Mn4PdFe (space group Amm2) / GGA-PBEsol (remark: doubtful) / average volume per atom: 11.1 Å3/atom
Sr$_2$SnS$_3$ (space group C2/m, no. 12) / PBEsol+D3 / theoretical VBM–CBM gap: 2.06 eV
chalcopyrite zinc silicon diarsenide (space group I$\bar{4}$2d, no. 122), +2.4% uniaxial strain along [001] / N12 / hole conductivity effective mass (directional harmonic mean): 0.155 m0
Co$_3$Al$_2$ (space group R$\bar{3}$m, no. 166) / GGA-PBEsol / density of states within about 0.2 eV of the Fermi energy: 1.101 states/eV per atom / spin polarization around the Fermi energy: -67.78 % / maximum atom-resolved spin moment: 0.892 Bohr magnetons
NbMoN$_2$ (space group P$\bar{6}$m2, no. 187) / PET-OMat-S (machine-learned potential) / Hill-averaged shear modulus G$_H$: 177.9 GPa / Young's modulus (Voigt–Reuss–Hill average): 452.1 GPa / elastic constant C$_{11}$: 546.8 GPa / elastic constant C$_{12}$: 187.4 GPa / elastic constant C$_{13}$: 211.7 GPa / elastic constant C$_{33}$: 653.1 GPa
Hf3PdCoAgAl3 (space group P-6) / BEEF-vdW / average volume per atom: 17.3 Å3/atom
CaLaCuS$_3$ (space group Cmcm, no. 63) / r²SCAN / formation enthalpy: -1.91 eV atom⁻¹
V$_3$Mo$_3$Si$_2$ (space group R32, no. 155) / LDA / density of states within about 0.2 eV of the Fermi energy: 0.427 states/eV per atom
YPdSi (space group P6$_3$/mmc, no. 194) / rev-vdW-DF2 / formation enthalpy: -0.93 eV atom⁻¹
Nb$_3$VO$_{10}$ (space group P1, no. 1), -0.8% biaxial strain in the (001) plane / r²SCAN / theoretical E$_g$^dir: 2.469 eV
C$_9$H$_3$I$_2$NO$_2$S (space group C2/c, no. 15) / HSE12 / theoretical E$_g$^dir: 3.895 eV / hole conductivity effective mass (directional harmonic mean): 3.195 m0
CaNi$_5$AlGa (space group Cmcm, no. 63) / r²SCAN / density: 6.882 g/cm³ / average distance from each atom to its closest neighbor: 2.493 Å / lattice parameter a: 5.474 Å / unit-cell parameter b: 13.40 Å / lattice constant c: 5.663 Å / Ni-site bond distance averaged over the first neighbor shell: 2.694 Å
YAlTa$_2$O$_8$ (space group P2, no. 3) / r2SCAN+rVV10 / hole conductivity effective mass (directional harmonic mean): 1.944 m0
ordered Mg$_{0.5}$Zn$_{0.5}$O (space group Cm, no. 8), +1.6% biaxial strain in the (001) plane / HSE06@PBE / theoretical VBM–CBM gap: 3.61 eV; vs expt.: Mg0.5Zn0.5O (alloy): band gap = 4.5 eV (film)
PbCd$_2$Te$_3$ (space group C2/c, no. 15) / GGA-PBEsol / average volume per atom: 28.7 Å3/atom
Pd8AgAu (space group P2/m), on the lattice of Cu8AgAu / r²SCAN / bulk modulus K: 415 GPa
AgCNS (space group C2/c, no. 15), +3% uniaxial strain along [100], other dimensions held / GGA-PBEsol / average electron effective mass: 0.66 m0
Sn$_2$ZrPbO$_6$ (space group P4mm, no. 99) / MACE-MPA-0 (machine-learned potential) / lowest q = 0 optical phonon frequency ν$_{opt}$ (minus sign if imaginary): -122.0 1/cm
VSnTaS$_6$ (space group Cm, no. 8) / r2SCAN+D3(BJ) / density of states within about 0.2 eV of the Fermi energy: 0.151 states/eV per atom / spin polarization around the Fermi energy: 94.31 % / maximum atom-resolved spin moment: 1.669 Bohr magnetons
Zr$_6$CN$_5$ (space group C2/m, no. 12), -1% uniaxial strain along [010] / r²SCAN / density of states within about 0.4 eV of the Fermi energy: 0.274 states/eV per atom / total energy per atom referenced to zero strain: 1.589 meV atom⁻¹ / σ$_{uniaxial}$ (tensile > 0): -4.028 GPa
B3P2As (space group Pmm2), at 16 GPa / SCAN0 / theoretical VBM–CBM gap: 2.57 eV
CsRbIrCl4Br2 (space group I-4m2), +1.2% biaxial strain in the (001) plane / MACE-MPA-0 (machine-learned potential) / average volume per atom: 33.7 Å3/atom
B$_6$As$_5$Sb (space group Pm, no. 6) / PBEsol+D3(BJ) / theoretical E$_g$^dir: 0.993 eV
In4AlP4Sb (space group Imm2) / r²SCAN / bulk modulus K: 67 GPa
Ta8W (space group I4/mmm), +5.4% shear strain between [100] and [001] / PET-MAD-S 1.6 (machine-learned potential) / total energy per atom referenced to zero strain: 8.682 meV atom⁻¹ / shear stress: 2.923 GPa
Sr$_4$Pt$_3$P (space group Pmm2, no. 25) / r2SCAN+rVV10 / density of states within about 0.2 eV of the Fermi energy: 0.263 states/eV per atom
stannite CZGeS, +1.5% shear strain between [001] and [100] / SOGGA / absorption edge at α = 10 μm⁻¹: 1.581 eV / R at 589 nm: 27.12 % / index of refraction n for 589 nm light: 3.000 / extinction coefficient k at 589 nm: 0.681 / index of refraction n for 193 nm light: 2.470 / extinction coefficient k at 193 nm: 1.989; vs expt.: unstrained Cu2ZnGeS4 (I-4): refractive index = 2.65 (at 886 nm, variable-angle spectroscopic ellipsometry)
neptunium hexaboride (space group P4/mmm, no. 123) / r²SCAN / total magnetic moment per atom: 0.00 μB/atom
Fe$_5$Si (space group P$\bar{6}$2m, no. 189), +0.5% biaxial strain in the (0001) plane / GGA-PBEsol / total magnetic moment per atom: 0.72 μB/atom
NiOF$_3$ (space group C2/m, no. 12) / rVV10 / maximum atom-resolved spin moment: 1.894 Bohr magnetons
Rh$_5$CuGa$_4$ (space group P4/mmm, no. 123) / GAM (remark: doubtful: it includes the strain energy of another functional's geometry) / formation enthalpy: -0.82 eV atom⁻¹
B$_6$P$_5$As (space group Cm, no. 8) / r²SCAN / hole conductivity effective mass (directional harmonic mean): 0.271 m0